DFT results

1. Br6GeRbSb (P312): SevenNet-l3i5 (machine-learned potential) shear modulus (Hill average) 4.41 GPa, Young's modulus (Hill average) 11.54 GPa, elastic constant C11 21.58 GPa, elastic constant C12 11.19 GPa, elastic constant C13 6.28 GPa, elastic constant C33 9.80 GPa
2. Ga2NP (R3m), (0001) biaxial strain, ε = +1.5%: PBEsol lowest optical phonon at the zone centre (negative if imaginary) 66.01 cm⁻¹
3. sodium tin bromide (NaSnBr3) (Cmc21), (010) biaxial strain, ε = +0.5%: HSE06 computed smallest direct gap 3.188 eV
4. F2O6P2Ti (P-3m1), (0001) plane strained biaxially by +1.5%, remaining dimensions unchanged: r2SCAN+D3(BJ) (remark: without LO-TO splitting) highest zone-center phonon frequency 1145 cm⁻¹
5. LaPbSbO6 (P312): PET-MAD-S 1.6 (machine-learned potential) bulk modulus 125 GPa
6. cubic perovskite cesium magnesium chloride: HSE06 computed smallest direct gap 5.672 eV [experiment: CsMgCl3 (P63/mmc): band gap 8.5 eV]
7. PtSi2V2 (Immm): HSE06 lowest optical phonon at the zone centre (negative if imaginary) 88.21 cm⁻¹
8. Na2In3Cl5 (C2/m): PBEsol static dielectric constant 25.1
9. trinickel silicide (Ni3Si) (I4/mmm), at the lattice parameters of Ni3Ge: BLYP density of states within about 0.2 eV of the Fermi level 0.636 states/eV per atom, mean Fermi velocity 3.757 10⁵ m/s, largest spin moment on one atom 0.000 μB
10. BaO6Sc2Sn (R3): r2SCAN mean electron effective mass 0.56 electron masses
11. Nb4Ir (I4/m): PET-OMat-S (machine-learned potential) elastic constant C44 57.72 GPa, Poisson's ratio (Hill average) 0.357, longitudinal speed of sound in a polycrystal 5.173 km/s, transverse speed of sound in a polycrystal 2.440 km/s, elastic Debye temperature 315.1 K
12. Bi3SbS4Te2 (Cm): rVV10 mean distance from Bi to its 6 nearest neighbours 2.952 Å, mean distance from Sb to its 6 nearest neighbours 3.033 Å
13. Cu5SeZn (P4/mmm): TM density of states within about 0.2 eV of the Fermi level 0.364 states/eV per atom
14. CoNiP4W2 (P-3m1): SevenNet-l3i5 (machine-learned potential) volume 13.4 Å³ per atom
15. AgCsO2 (C2/c): SevenNet-l3i5 (machine-learned potential) lowest optical phonon at the zone centre (negative if imaginary) 46.25 cm⁻¹
16. MoW3 (Cmmm): r2SCAN+D3(BJ)-ATM density of states within about 0.2 eV of the Fermi level 0.429 states/eV per atom
17. C4NbTa5 (P4/m), at 6 GPa: HSE06 (remark: without LO-TO splitting) highest zone-center phonon frequency 594 cm⁻¹
18. Cr2PdNi3P3 (Amm2): HSEsol net magnetic moment 0.60 μB per atom
19. VNi5 (C2/m), +0.5% uniaxial strain along [001]: HSE06 volume 10.7 Å³ per atom
20. SrSnO2 (Pmmn): PBEsol lowest optical phonon at the zone centre (negative if imaginary) 43.94 cm⁻¹
21. CoB (Pnma), -1.6% biaxial strain in the (001) plane: PBEsol volume 7.4 Å³ per atom [experiment: unstrained CoB (Pnma): volume 7.86 Å³/atom (diffraction)]
22. S2SeTeZn4 (P3m1): PBEsol (remark: doubtful: the gap is so narrow that the bands may be inverted) mean electron effective mass 0.11 electron masses
23. PtS2Se2Sn (P-3m1), (0001) biaxial strain, ε = -1%: rev-vdW-DF2 (remark: without LO-TO splitting) highest zone-center phonon frequency 320 cm⁻¹
24. As2Ge2TiZr (P4mm): PBEsol bulk modulus 123 GPa
25. Al5NP4 (I-4): GFN1-xTB (tight binding) elastic constant C44 49.63 GPa, Poisson's ratio (Hill average) 0.280, Vickers hardness (empirical estimate) 5.685 GPa, longitudinal speed of sound in a polycrystal 7.268 km/s, transverse speed of sound in a polycrystal 4.019 km/s, elastic Debye temperature 495.8 K
26. Cd4S3SeTe2Zn2 (C2), (001) biaxial strain, ε = -1.5%: MACE-MPA-0 (machine-learned potential) lowest optical phonon at the zone centre (negative if imaginary) 32.89 cm⁻¹
27. NaTaF6 (Fm-3m): MS-B86bl formation energy -3.09 eV per atom
28. Ag2Al2BaMg (P-3m1): r2SCAN+SOC formation energy -0.24 eV per atom
29. Ni2SiO4 (Fd-3m), +0.8% biaxial strain in the (110) plane: PBEsol largest spin moment on one atom 1.579 μB, energy relative to the unstrained cell 1.264 meV/atom, mean in-plane stress, positive in tension 2.737 GPa [experiment: unstrained Ni2SiO4 (Pnma): ordered moment 2.08 μB (for Ni, 2 K, neutron powder diffraction)]
30. CoFeInV (F-43m): r2SCAN (remark: not the ground state; doubtful) formation energy 0.10 eV per atom
31. V3S2 (I4/mmm), at 1.5 GPa: r2SCAN+D3(BJ) volume 14.0 Å³ per atom
32. Ba2Ge3Mn4Pb (Amm2): r2SCAN (remark: doubtful: it relaxed to a cell whose proportions differ from the given one's by over 8%) formation energy -0.41 eV per atom